{"formula": "Pd6ZnBi", "sg": "P4/mmm", "xc": "DFT-HSE06", "density of states within about 0.4 eV of the Fermi level [states/eV per atom]": 0.496}
{"formula": "Cr3OsS4", "sg": "P-1, No. 2", "xc": "DFT-PBEsol", "formation energy [eV per atom]": -0.50}
{"formula": "Hf5Ta2C7", "sg": "C2/m, No. 12", "case": "nitrogen atom occupying a carbon lattice site (NC) (site 4 of 4), 1 in 21", "xc": "BEEF-vdW", "density of states within about 0.4 eV of the Fermi level [states/eV per atom]": 0.228}
{"formula": "trimanganese silicide", "sg": "Pmmn, No. 59", "case": "(001) surface plane, 12.7 Å film", "xc": "DFT-PBEsol", "remark": "doubtful", "net magnetic moment [μB per atom]": 0.31}
{"formula": "Sc3AlN4", "sg": "P-43m, No. 215", "xc": "r2SCAN+rVV10", "volume [Å³ per atom]": 13.3}
{"formula": "Hg2SeTe", "sg": "R3m, No. 160", "case": "neutral interstitial selenium (Se_i), 32-atom cell, from the pure elements", "xc": "DFT (LDA)", "remark": "doubtful: it includes the strain energy of another functional's geometry", "formation energy [eV]": 1.44}
{"formula": "Ga2SSe2", "sg": "Cm, No. 8", "case": "(010) surface plane, 7.5 Å film", "xc": "optPBE-vdW", "calculated band gap [eV]": 2.15}
{"formula": "Sn3GeSe4", "sg": "P2/c, No. 13", "case": "(110) surface plane, 10.5 Å film", "xc": "rMS-RPBEl", "calculated band gap [eV]": 0.54}
{"formula": "W5Mo4", "sg": "I4/mmm, No. 139", "case": "(101) surface plane, 11.9 Å film", "xc": "r2SCAN+SOC", "work function [eV]": 3.99}
{"formula": "Lu2Si2O7", "sg": "C2/m", "case": "Ir substituting for Lu, 1 in 6", "xc": "DFT-PBEsol", "calculated widest gap near the Fermi level [eV]": 2.308, "calculated gap between filled and empty levels [eV]": 2.308, "experiment": "undoped Lu2Si2O7 (C2/m): optical gap = 7.15 eV (10 K, exciton peak in synchrotron VUV luminescence excitation)"}
{"formula": "Cd2HgZn3S6", "sg": "Pm, No. 6", "case": "neutral cadmium on the zinc site (CdZn) (site 1 of 3), 24-atom cell, from the pure elements", "xc": "DFT (LDA)", "remark": "doubtful: it includes the strain energy of another functional's geometry", "formation energy [eV]": 0.19}
{"formula": "TaWS3Se", "sg": "Pm, No. 6", "case": "antimony atom occupying a sulfur lattice site (SbS) (site 6 of 6), 1 in 12", "xc": "SOGGA", "remark": "doubtful: the cells may differ in a second way, such as a distortion that only some of them made, so their differences needn't come from the stated change", "density of states within about 0.4 eV of the Fermi level [states/eV per atom]": 0.457}
{"formula": "MgZn2SSe2", "sg": "I-4m2", "case": "(100) surface, 4.0 Å film", "xc": "HSE03", "remark": "doubtful: it includes the strain energy of another functional's geometry", "surface energy [J/m²]": 0.33}
{"formula": "AlPS4", "sg": "C2/m", "xc": "r2SCAN+D4", "mean electron effective mass [electron masses]": 0.61}
{"formula": "ZrTa4Nb3N8", "sg": "P3m1, No. 156", "xc": "MN15-L", "remark": "doubtful", "density of states within about 0.4 eV of the Fermi level [states/eV per atom]": 0.224}
{"formula": "Mn4AuC2As", "sg": "P-6m2, No. 187", "case": "(11-20) surface plane, 4.4 Å film", "xc": "DFT-HSE06", "calculated band gap [eV]": 0.00}
{"formula": "Ba2GeO2Te2", "sg": "P21/m", "xc": "DFT-PBEsol", "shortest distance between two atoms [Å]": 1.804}
{"formula": "NbNi4Al5", "sg": "P4/mmm, No. 123", "xc": "r2SCAN+rVV10", "density of states within about 0.2 eV of the Fermi level [states/eV per atom]": 0.377}
{"formula": "Pb3SnS4", "sg": "P21/m, No. 11", "case": "(010) surface plane, 10.3 Å film", "xc": "DFT (LDA)", "ionization potential [eV]": 4.85}
{"formula": "cubic dititanium carbide", "case": "barium atom occupying a titanium lattice site (BaTi), 12.5% Ba", "xc": "DFT-PBEsol", "density of states within about 0.4 eV of the Fermi level [states/eV per atom]": 0.705}
{"formula": "Ba2LaNbO6", "sg": "C2/m, No. 12", "xc": "SevenNet-0+D3(BJ) (machine-learned potential)", "volume [Å³ per atom]": 16.4, "experiment": "volume = 16.10 Å³/atom (diffraction)"}
{"formula": "AgBSe2", "case": "freestanding sheet", "xc": "HSE12", "ionization potential [eV]": 6.35}
{"formula": "YbCuAl2", "sg": "C2/m", "case": "Zr substituting for Yb (20-fold site), 1 in 9", "xc": "DFT-PBEsol", "substitution energy [eV]": 0.51}
{"formula": "cobalt trichloride", "sg": "P-31m, No. 162", "case": "freestanding sheet, 2 layers", "xc": "r2SCAN+rVV10", "cleavage energy [J/m²]": 0.23}